Relaxed structures from a DFT study of Ba on Ti's site in PbTiO3 (P4mm)

They can include metastable forms and reference structures, such as a clean host or a free molecule. Learned potentials proposed many of the starting structures, and made any amorphous part.

A periodic cell (BaO36Pb12Ti11, charge -2), relaxed in HSE06 with forces of up to 0.19 eV/Å left:
60
Lattice="7.6846 -3.8423 4.4826 3.8423 7.6846 -4.4826 -3.8423 7.6846 4.4826" pbc="T T T"
O 3.834 5.707 -2.908
Ti 5.756 5.744 -2.452
O 1.98 5.926 -0.775
O 1.998 1.978 -0.673
O 5.771 5.906 -0.72
O 2.051 9.562 -0.699
Pb 3.841 3.858 0.04
Pb 7.676 3.841 0.052
Pb -0.021 7.66 0.112
Pb -0.039 11.54 0.064
Pb 3.848 7.664 0.236
Pb 7.627 7.689 0.248
Pb 3.866 11.515 0.233
O 5.858 9.605 0.287
O 1.919 -0.239 1.327
O -0.27 1.944 1.306
O 1.93 4.12 1.337
O 4.075 1.944 1.404
O 9.55 3.85 1.55
O 7.675 1.905 1.632
O -0.006 5.802 1.642
O 1.917 7.689 1.643
O 0.004 9.588 1.63
O 1.928 11.486 1.65
O 5.784 -0.01 1.651
O 5.805 3.876 1.671
O 3.876 5.809 1.698
O 7.639 5.777 1.704
O 3.792 9.57 1.842
O 5.785 7.615 1.95
Ti 9.616 1.959 1.991
Ti 5.784 1.941 2.098
Ti 1.916 5.787 2.115
Ti 9.559 5.759 2.054
Ti 1.913 9.604 2.141
Ti -1.882 5.715 2.211
Ti 5.753 9.586 2.175
Ti 5.741 5.718 2.25
Ba 1.885 1.933 2.437
O 5.673 1.953 3.841
O 1.923 5.603 3.841
O 5.548 -1.775 3.891
O -1.76 5.55 3.916
O 1.945 9.607 3.85
O 5.731 5.649 3.983
O 5.705 9.566 4.026
Pb 7.656 0.037 4.502
Pb 0.022 7.706 4.538
Pb 7.645 11.519 4.471
Pb 3.87 7.708 4.598
Pb 3.807 3.792 4.822
O 5.724 0.037 6.132
O 0.023 5.716 6.109
O 5.747 7.667 6.122
O 5.778 3.826 6.238
O 3.83 5.746 6.255
O 1.913 3.892 6.45
O 3.906 1.95 6.498
Ti 5.774 5.767 6.583
Ti 1.875 5.811 6.669

A periodic cell (BaO36Pb12Ti11, charge -1, net moment 1 μB), relaxed in HSE06 with forces of up to 0.20 eV/Å left:
60
Lattice="7.6846 -3.8423 4.4826 3.8423 7.6846 -4.4826 -3.8423 7.6846 4.4826" pbc="T T T"
O 3.85 5.715 -2.905
Ti 5.78 5.786 -2.506
O 2.003 5.924 -0.769
O 5.9 6.043 -0.767
O 2.027 2.022 -0.677
O 2.02 9.553 -0.681
Pb 3.838 3.83 0.025
Pb 11.47 3.862 -0.02
Pb 7.63 3.838 0.071
Pb -0.031 7.665 0.136
Pb -0.022 11.526 0.071
Pb 3.799 7.625 0.176
Pb 3.852 11.567 0.185
Pb 7.579 7.596 0.334
O 6.134 9.338 0.262
O 1.921 -0.214 1.25
O -0.302 2.007 1.329
O 1.972 4.119 1.329
O 4.082 1.933 1.361
O 5.79 -0.021 1.633
O 9.55 3.853 1.563
O -0.018 5.749 1.644
O 1.907 7.679 1.609
O 0.032 9.608 1.633
O 1.996 11.498 1.648
O 7.667 1.904 1.67
O 5.787 3.867 1.723
O 7.613 5.744 1.687
O 3.893 5.85 1.7
O 3.858 9.515 1.735
Ti 9.612 1.954 1.999
Ti 5.769 1.928 2.122
Ti 9.545 5.732 2.07
Ti 1.915 5.784 2.105
O 5.867 7.604 2.095
Ti 1.956 9.608 2.086
Ti -1.906 5.721 2.233
Ti 5.758 9.579 2.236
Ti 5.707 5.712 2.312
Ba 1.876 1.931 2.414
O 1.945 5.618 3.831
O 2.014 9.593 3.795
O 5.446 -1.739 3.859
O 5.584 1.886 3.858
O -1.717 5.503 3.931
O 5.705 5.616 4.047
O 5.67 9.599 4.032
Pb 7.659 0.062 4.497
Pb 0.04 7.729 4.472
Pb 3.846 7.7 4.601
Pb 3.847 3.793 4.847
O 0.036 5.739 6.026
O 5.597 0.045 6.125
O 5.749 7.676 6.12
O 5.822 3.83 6.259
O 3.823 5.721 6.303
O 1.868 3.854 6.356
Ti 1.86 5.814 6.637
Ti 5.782 5.784 6.579
O 3.905 2.073 6.666

A periodic cell (BaO36Pb12Ti11), relaxed in DD-RSH-CAM with forces of up to 0.15 eV/Å left:
60
Lattice="7.6846 -3.8423 4.4826 3.8423 7.6846 -4.4826 -3.8423 7.6846 4.4826" pbc="T T T"
Pb 3.899 7.678 -4.353
O 3.823 5.652 -2.797
Ti 5.731 5.681 -2.333
O 1.921 1.877 -0.672
O 1.941 5.842 -0.69
O 5.788 5.712 -0.615
O 1.936 9.514 -0.645
Pb 3.529 11.74 -0.066
Pb 7.676 3.782 0.058
Pb 0.017 7.643 0.113
Pb -0.082 11.489 0.109
Pb 0.05 3.783 0.162
Pb 3.794 3.765 0.163
Pb 3.679 7.516 0.19
Pb 7.853 7.54 0.153
O -0.205 1.882 1.535
O 1.913 -0.25 1.569
O 4.05 1.912 1.571
O 7.696 1.879 1.612
O 9.562 3.782 1.63
O 1.918 4.031 1.583
O 7.688 5.747 1.579
O 5.816 7.641 1.61
O 1.884 7.655 1.612
O 1.942 11.465 1.607
O 5.789 -0.014 1.67
O 5.813 3.849 1.673
O -0.041 5.777 1.69
O 3.849 5.804 1.685
O -0.019 9.571 1.668
O 3.833 9.433 1.8
Ti 5.824 1.919 2.137
Ti 9.612 1.9 2.077
Ti 5.768 5.736 2.05
Ti 9.574 5.671 2.112
Ti 1.961 9.583 2.108
Ti 1.846 5.774 2.175
Ti 5.751 9.442 2.18
Ba 1.91 1.896 2.832
O 5.672 -1.855 3.757
O -1.958 5.707 3.789
O 5.777 5.754 3.781
O 1.94 9.598 3.812
O 5.778 1.919 3.867
O 1.882 5.728 3.897
O 5.772 9.427 3.931
Pb 4.096 4.005 4.499
Pb 3.831 7.711 4.558
Pb -0.076 7.765 4.62
O 1.858 3.188 5.206
O 5.73 -0.026 6.13
O 5.741 3.837 6.101
O 0.013 5.649 6.069
O 3.821 5.686 6.073
O 5.719 7.633 6.149
O 3.842 1.865 6.186
Ti 5.686 1.904 6.545
O 1.921 3.767 6.51
Ti 1.896 5.843 6.531
Ti 5.78 5.759 6.589

A periodic cell (BaO36Pb12Ti11, charge -2), relaxed in DD-RSH-CAM:
60
Lattice="7.6846 -3.8423 4.4826 3.8423 7.6846 -4.4826 -3.8423 7.6846 4.4826" pbc="T T T"
O 3.83 5.706 -2.908
Ti 5.754 5.735 -2.456
O 1.971 5.91 -0.791
O 1.997 1.982 -0.687
O 5.765 5.887 -0.737
O 2.03 9.555 -0.709
Pb 11.491 3.84 0.012
Pb -0.026 3.868 0.05
Pb 7.679 3.837 0.062
Pb 3.836 3.853 0.063
Pb -0.029 7.662 0.127
Pb -0.045 11.545 0.069
Pb 3.854 7.668 0.249
Pb 3.863 11.522 0.242
Pb 7.628 7.689 0.266
O 5.855 9.605 0.3
O 1.919 -0.248 1.343
O -0.278 1.939 1.331
O 4.091 1.943 1.412
O 1.93 4.133 1.355
O 7.679 1.903 1.615
O 9.548 3.844 1.554
O 1.919 7.691 1.636
O 0.002 9.591 1.633
O 1.928 11.484 1.639
O 5.788 -0.015 1.657
O 5.811 3.879 1.679
O -0.013 5.805 1.653
O 3.876 5.817 1.704
O 7.639 5.777 1.691
O 3.791 9.572 1.836
O 5.787 7.616 1.936
Ti 9.614 1.954 1.989
Ti 5.798 1.941 2.095
Ti 1.912 5.796 2.12
Ti 9.553 5.755 2.058
Ti 1.914 9.605 2.132
Ti -1.889 5.717 2.211
Ti 5.744 5.723 2.241
Ti 5.753 9.588 2.167
Ba 1.882 1.932 2.442
O 5.696 1.949 3.824
O 1.915 5.621 3.832
O 1.938 9.607 3.83
O 5.563 -1.783 3.88
O -1.766 5.561 3.906
O 5.741 5.657 3.964
O 5.709 9.565 4.011
Pb 0.018 7.71 4.56
Pb 3.87 7.709 4.603
Pb 3.806 3.794 4.843
O 5.719 0.037 6.137
O 0.027 5.711 6.114
O 5.747 7.664 6.111
O 5.777 3.829 6.228
O 3.834 5.747 6.242
O 1.916 3.895 6.43
O 3.908 1.952 6.478
Ti 5.774 5.767 6.581
Ti 1.881 5.807 6.667

A periodic cell (BaO36Pb12Ti11, charge -1, net moment 1 μB), relaxed in DD-RSH-CAM:
60
Lattice="7.6846 -3.8423 4.4826 3.8423 7.6846 -4.4826 -3.8423 7.6846 4.4826" pbc="T T T"
O 3.844 5.715 -2.908
Ti 5.776 5.77 -2.503
O 2.001 5.918 -0.782
O 5.884 6.005 -0.782
O 2.026 2.02 -0.687
O 2.004 9.549 -0.695
Pb 3.835 3.828 0.046
Pb -0.028 3.902 0.039
Pb 11.477 3.856 0.003
Pb 7.628 3.837 0.081
Pb -0.04 7.666 0.145
Pb -0.026 11.526 0.083
Pb 3.798 7.621 0.189
Pb 3.853 11.575 0.19
Pb 7.587 7.603 0.335
O 6.104 9.343 0.272
O 1.924 -0.228 1.272
O -0.309 1.994 1.341
O 1.966 4.135 1.34
O 4.101 1.937 1.37
O 5.792 -0.026 1.644
O 9.545 3.851 1.565
O 1.913 7.681 1.603
O 0.029 9.606 1.635
O 1.992 11.491 1.628
O 7.673 1.902 1.653
O 5.798 3.874 1.727
O -0.022 5.76 1.654
O 7.614 5.762 1.67
O 3.891 5.851 1.709
O 3.86 9.522 1.741
Ti 9.613 1.953 1.998
Ti 5.785 1.933 2.119
Ti 9.54 5.733 2.069
Ti 1.911 5.793 2.11
O 5.854 7.609 2.079
Ti 1.959 9.606 2.082
Ti -1.912 5.719 2.229
Ti 5.709 5.721 2.301
Ti 5.758 9.578 2.252
Ba 1.889 1.934 2.407
O 5.621 1.896 3.842
O 1.931 5.635 3.823
O 2.007 9.593 3.778
O 5.456 -1.745 3.85
O -1.722 5.51 3.919
O 5.716 5.623 4.028
O 5.675 9.6 4.029
Pb 0.04 7.733 4.5
Pb 3.841 7.701 4.615
Pb 3.85 3.804 4.859
O 0.038 5.724 6.034
O 5.61 0.045 6.125
O 5.749 7.673 6.117
O 5.811 3.832 6.249
O 1.881 3.851 6.35
O 3.827 5.721 6.285
O 3.902 2.055 6.629
Ti 1.863 5.808 6.639
Ti 5.784 5.785 6.58
